trigonal Be1 H1 Sb1 Sr1 (No. 156) / PBEsol / static dielectric constant ε0 14
B3 BeTe / r²SCAN / static dielectric constant ε0 8
AlF3 (Pm-3m) / r2SCAN+D3(BJ)-ATM / static dielectric constant ε0 5; vs measured: AlF3 (R-3c): static permittivity 6
spinel ZnGa2O4, -0.5% uniaxial deformation along [111] / r2SCAN+D3(BJ)-ATM / static dielectric constant ε0 10; vs measured: unstrained ZnGa2O4 (Fd-3m): static permittivity 10.5 (microwave Hakki-Coleman resonator)
rhombohedral Lu1 Na1 Po2 (No. 166) / r²SCAN / static dielectric constant ε0 16
rhombohedral H6 Ni1 Sr1 (No. 166) / AM05 / static dielectric constant ε0 15
monoclinic O3 Pd1 Sr1 (No. 12), (010) plane strained biaxially by +1% / r²SCAN / static dielectric constant ε0 17
monoclinic Mg1 S2 Se4 Zn5 (No. 8) / PBEsol / static dielectric constant ε0 9
BaCaBi2O4I2 (Amm2), +1% biaxial strain in the (001) plane / PBEsol / static dielectric constant ε0 16
monoclinic Br1 Cl1 H2 O2 Pb1 Sr1 (No. 8), +3% uniaxial deformation along [100] / r²SCAN / static dielectric constant ε0 12
tetragonal Br1 Cl1 Li2 (No. 115), under 2 GPa pressure / r2SCAN+D3(BJ) / static dielectric constant ε0 4
monoclinic Mg1 O6 Sr2 Te1 (No. 12) / PBEsol / static dielectric constant ε0 15
trigonal Li2ZrF6 / r2SCAN+D3(BJ)-ATM / static dielectric constant ε0 9
rhombohedral Au1 Cs3 K2 Sb2 (No. 166), (0001) plane strained biaxially by +2.4% / PBEsol / static dielectric constant ε0 15
Ra4Sr2Se3S3 (C2) / r²SCAN / static dielectric constant ε0 14
davemaoite (CaSiO3) (No. 221) / PBEsol / static dielectric constant ε0 21; vs measured: CaSiO3 (wollastonite, P-1): static permittivity 6 (at 10 kHz)
orthorhombic Br4 Cl1 I1 La2 (No. 38), +1.2% shear deformation between [010] and [100] / PBEsol / static dielectric constant ε0 9
BeZn3Se4 (P-4m2) / r2SCAN+D3(BJ) / static dielectric constant ε0 9
trigonal Br1 O6 Pd1 Rb1 (No. 149), lattice fixed to that of CsPdO6Br / r²SCAN / static dielectric constant ε0 9
Cs6OPo2 (P-3m1) / PBEsol / static dielectric constant ε0 12
monoclinic Br1 F2 K1 (No. 12) / PBEsol / static dielectric constant ε0 5
rhombohedral Be1 S4 Zn3 (No. 160) / PBEsol / static dielectric constant ε0 9
InGaSSe2 (Cc), -0.5% biaxial strain in the (010) plane / r²SCAN / static dielectric constant ε0 11
monoclinic Al4 Ca2 S7 Se1 (No. 6) / PBEsol / static dielectric constant ε0 11
B2O3-II / r²SCAN / static dielectric constant ε0 6; vs measured: B2O3 (amorphous): static permittivity 3.2 (trace sodium oxide impurity)
K2HfTeO6 (Fm-3m) / r2SCAN+D3(BJ) / static dielectric constant ε0 15
HfZrO4 (Pmn21), +3% uniaxial strain along [100] / PBEsol / static dielectric constant ε0 28; vs measured: Hf0.5Zr0.5O2 (orthorhombic Pca2_1 (ferroelectric), Pca21): static permittivity 32 (film, 10 nm, 300 K, capacitance-electric field measurement)
Cs2AsCl5 (I4mm) / PBEsol / static dielectric constant ε0 7
monoclinic In1 N4 Sc2 Y1 (No. 12) / PBEsol (remark: doubtful) / static dielectric constant ε0 49
cubic MgO2, (001) plane strained biaxially by -1% / PBEsol+D3(BJ) / static dielectric constant ε0 6
tetragonal Be2 Hg1 Mg1 Te4 (No. 111) / r²SCAN (remark: doubtful) / static dielectric constant ε0 11
rhombohedral Ga1 N5 Sc4 (No. 166) / PBEsol (remark: doubtful) / static dielectric constant ε0 50